Simulation summary

crystal, symmetry, system, functional, remark, result, experiment
MgHgSeTe, P3m1, -, SevenNet-0 (machine-learned potential), -, bulk modulus 38 GPa, -
PbSe5Zn4, #139, at 1.5 GPa, MACE-MPA-0 (machine-learned potential), -, volume 21.3 Å³/atom, -
BiCu, #194, +2.4% uniaxial strain along [1-100], PBEsol, -, volume 20.9 Å³/atom, -
ordered Ga0.5Al0.5N, #160, +3% biaxial strain in the (11-20) plane, PBEsol, -, strain normal to the (11-20) plane -1.390 %, -
InSe, I4/mcm, on the lattice of InTe, MACE-MPA-0 (machine-learned potential), -, lowest optical phonon at the zone centre (negative if imaginary) -35.32 cm⁻¹, -
barium yttrium niobate, #123, -, HSE06@PBE, -, calculated band gap 2.24 eV, "Ba2YNbO6 (Fm-3m): band gap = 3.8 eV (powder, diffuse reflectance)"
ordered Mg0.4Cd0.2Zn0.4O, #44, -, vdW-DF-C09, -, formation energy -2.00 eV/atom, -
ordered Hf2Zr0.5Ti0.5SiO8, #115, -, LDA, -, formation energy -3.59 eV/atom, -
ordered AgMg0.5Hg0.5AsS3, #1, -0.75% uniaxial strain along [100], r2SCAN, -, lattice constant a 6.505 Å; lattice constant b 6.578 Å; lattice constant c 7.778 Å; density 4.885 g/cm³; mean distance to the nearest neighbour 2.347 Å; shortest distance from S to its first shell of neighbours 2.239 Å, -
Mn2ZnS3, C2/m, C2/m order, vdW-DF2, not the ground state, density of states within about 0.4 eV of the Fermi level 0.521 states/eV per atom; spin polarisation near the Fermi level -29.99 %; largest spin moment on one atom 4.237 μB, -
Ni3Pt, Pm-3m, on the lattice of Ni3Fe, r2SCAN, -, net magnetic moment 0.67 μB/atom, "unstrained Ni3Pt (Cu3Au type (L1_2), ordered, Pm-3m): saturation moment per atom = 0.38 μB (annealed, ordered; extrapolated to 0 K)"
Mo2O9W, #164, at 5 GPa, PBEsol, -, volume 13.4 Å³/atom, -
Co2In9K, #191, -, PBE, -, volume 24.4 Å³/atom, "volume = 23.63 Å³/atom (293 K, diffraction)"
CoCuTi2, #123, +2% biaxial strain in the (100) plane, PBE, -, lattice constant c 6.415 Å; density 6.447 g/cm³; mean distance to the nearest neighbour 2.613 Å; shortest distance from Ti to its first shell of neighbours 2.588 Å; longest distance from Ti to its first shell of neighbours 3.374 Å; strain normal to the (100) plane -2.820 %, -
Fe2Ni3Pt3, #65, +3% uniaxial strain along [010], PBE, -, lattice constant a 7.520 Å; lattice constant b 7.836 Å; lattice constant c 3.603 Å; density 13.66 g/cm³; mean distance to the nearest neighbour 2.585 Å; shortest distance from Pt to its first shell of neighbours 2.605 Å, -
MnNi6Pt5, #123, +2% biaxial strain in the (001) plane, LDA, -, net magnetic moment 0.69 μB/atom, -
ordered ZnS0.6Se0.4, #8, +1% uniaxial strain along [001], r2SCAN, -, lattice constant a 12.90 Å; lattice constant b 3.880 Å; lattice constant c 9.620 Å; density 4.622 g/cm³; mean distance to the nearest neighbour 2.361 Å; shortest distance from S to its first shell of neighbours 2.338 Å, -
Bi3Sr, #221, on the lattice of CaBi3, PBE, doubtful, density of states within about 0.2 eV of the Fermi level 0.470 states/eV per atom; mean Fermi velocity 9.453 10⁵ m/s, -
La3YN, Pm-3m, -, PBEsol, without LO-TO splitting, highest zone-center phonon frequency 233 cm-1, -
Ba2O6SbV, #6, -, HSE06, "doubtful: the k-mesh, or the interpolation on it, may be too coarse", net magnetic moment 0.08 μB/atom, -
CdSn3O4, -, "sheet, -2% uniaxial strain in its plane, at right angles to a shortest lattice vector", MACE-MPA-0 (machine-learned potential), -, "energy relative to the unstrained cell 2.667 meV/atom; uniaxial stress, positive in tension -1.098 N/m", -
ordered Hf0.5Ti0.5Si2, #38, +3% biaxial strain in the (001) plane, PET-OMat-S (machine-learned potential), -, "energy relative to the unstrained cell 23.29 meV/atom; mean in-plane stress, positive in tension 7.669 GPa", -
ordered Sr0.5Ca0.5HfO3, #44, -, PBE+U, -, calculated smallest direct gap 4.101 eV, -
Co5Fe3, #38, -2.4% biaxial strain in the (001) plane, PBEsol, doubtful, density of states within about 0.2 eV of the Fermi level 1.308 states/eV per atom; spin polarisation near the Fermi level -24.87 %; energy relative to the unstrained cell 9.204 meV/atom, -
Ga2InP3, #119, -, GFN1-xTB (tight binding), -, elastic constant C44 45.45 GPa; Poisson's ratio (Hill average) 0.287; Vickers hardness (empirical estimate) 5.403 GPa; longitudinal speed of sound in a polycrystal 5.399 km/s; transverse speed of sound in a polycrystal 2.953 km/s; elastic Debye temperature 342.7 K, -
Al2GaIn3N6, #8, -1.2% biaxial strain in the (001) plane, PBEsol, -, volume 12.8 Å³/atom, -
FePtNi, P3m1, -, PBEsol, -, density of states within about 0.2 eV of the Fermi level 0.872 states/eV per atom; mean Fermi velocity 3.979 10⁵ m/s; spin polarisation near the Fermi level -57.97 %; largest spin moment on one atom 2.771 μB, -
Li2Te4Zn3, #215, -1.6% biaxial strain in the (111) plane, revPBE+D3(BJ), -, calculated band gap 1.74 eV, -
N4Ta3W3, #99, +1.5% uniaxial strain along [001], PBEsol, -, volume 11.6 Å³/atom, -
LaYO3, P-3m1, -, PBE, -, calculated smallest direct gap 3.972 eV, -
HfZrP2Br2, -, "sheet, on the lattice of HfZrP2Cl2", PBEsol, doubtful, hole mass (harmonic mean over directions) 0.649 m_e, -
zirconium oxide, #137, +2.4% biaxial strain in the (001) plane, PET-OMAD-S (machine-learned potential), -, lowest optical phonon at the zone centre (negative if imaginary) 67.74 cm⁻¹, -